Simulation summary

Task: estimate the r²SCAN+rVV10 result for monoclinic Co5AgPd (P21/m) (remark: doubtful: it includes the strain energy of another functional's geometry).
Answer: heat of formation 0.19 eV/atom

Q: What does RPBE give for the (100) tetragonal LaCuOS surface (P4/nmm) (6.0-Å-thick slab)?
A: The ionization potential (IP) is 3.52 eV.

Q: What does DFT-PBEsol give for B incorporated on the N sublattice (site 1 of 6) in monoclinic HfZrN2 (Pm) (site fraction 1/12)?
A: The DOS near EF (about ±0.4 eV) is 0.294 states/eV per atom.

Task: estimate the PBE+D3(BJ) result for a neutral S vacancy (next to 2 Sn) in tetragonal SnSiS4 (P-4m2) (relative to the pure elements, supercell of 24 atoms).
Answer: defect formation energy 0.93 eV

Q: What does DFT-r2SCAN give for S incorporated on the P sublattice (site 2 of 2) in orthorhombic B5P3As2 (Imm2) (site fraction 1/9)?
A: The substitution energy is 2.04 eV.

Q: What does DFT-r2SCAN give for a (110) slab of Na2Se (film thickness ~10 Å)?
A: The electron affinity (EA) is 2.24 eV.

Q: What does rSCAN give for a neutral Ti-on-Hf antisite in HfTiCO (R3m) (28-atom cell)?
A: The DOS near EF (about ±0.4 eV) is 0.366 states/eV per atom.

Task: estimate the DFT-PBEsol result for a neutral Ga vacancy (site 2 of 2) in monoclinic Ga2Se3 (30-atom host supercell, Se-rich regime).
Answer: defect formation energy 1.44 eV

Task: estimate the PET-OMAD-S (machine-learned potential) result for the (100) orthorhombic Sn3Se2Te surface (Immm) (8.7-Å-thick slab).
Answer: surface energy per unit area 0.28 J m⁻²

Q: What does r²SCAN+rVV10 give for the (100) orthorhombic CoNi2Si6 surface (Immm) (7.6-Å-thick slab)?
A: The computed Eg is 0.00 eV.

Task: estimate the DFT-PBEsol result for the (001) surface of PdNiSi2 (P21/m) (17.5 Å film).
Answer: surface energy per unit area 1.92 J m⁻²

Task: estimate the WC result for C incorporated on the N sublattice (site 3 of 4) in orthorhombic Ti2NbN3 (Pmmm) (doped with 16.7% carbon).
Answer: DOS near EF (about ±0.4 eV) 0.422 states/eV per atom

Q: What does DFT (LDA) give for CuNiAl2 (P4/mmm)?
A: The DOS near EF (about ±0.4 eV) is 0.248 states/eV per atom.

Task: estimate the PW91 result for orthorhombic RuNbO4 (Cmmm).
Answer: DOS near EF (about ±0.4 eV) 0.642 states/eV per atom

Task: estimate the DFT-PBE result for a neutral Si vacancy (site 1 of 3) in monoclinic Si5C2Ge3 (C2) (supercell of 30 atoms).
Answer: maximum displacement of a host atom from its unrelaxed position 0.685 angstrom

Task: estimate the DFT (LDA) result for the (11-20) surface of HfTiC (R3m) (4.7 Å film).
Answer: workfunction 3.57 eV

Q: What does DFT (LDA) give for fluorite-type CoSi2?
A: The DOS near EF (about ±0.2 eV) is 0.332 states/eV per atom and the mean carrier speed at the Fermi energy is 7.655 10⁵ m/s.

Q: What does DFT-PBEsol give for hexagonal TiMoN2 (P-6)?
A: The DOS near EF (about ±0.4 eV) is 0.295 states/eV per atom.

Q: What does HSE06@PBE give for trigonal LaYO3 (P3m1)?
A: The computed largest spacing between adjacent energy levels near the Fermi level is 5.836 eV and the computed energy gap between occupied and unoccupied states is 5.836 eV.

Measurements on ZrNCl (R-3m) find a smallest direct gap of 3.4 eV (at an unstated temperature, by optical absorption).
Task: estimate the DFT (LDA) result for ZrNCl (R-3m).
Answer: computed direct band gap 2.065 eV

When PbF2 (cubic, Fm-3m) is measured, the band gap is 5.0 eV.
Task: estimate the DFT-r2SCAN result for α-PbF2 (Pnma).
Answer: computed direct band gap 5.018 eV

Q: What does HSE06@PBE give for the (110) low-cristobalite GaPO4 surface (9.7-Å-thick slab)?
A: The ionization potential (IP) is 9.41 eV.

Q: What does revPBE give for a 2D form of BiSbTe3?
A: The electron affinity (EA) is 4.31 eV.

Task: estimate the DFT-PBE result for Ag incorporated on the Cd sublattice in monoclinic CdZn3SO3 (Pm) (at a (001) biaxial strain of +1.5% (ordered structure's axes), site fraction 1/4) (remark: doubtful: it includes the strain energy of another functional's geometry).
Answer: substitution energy 2.28 eV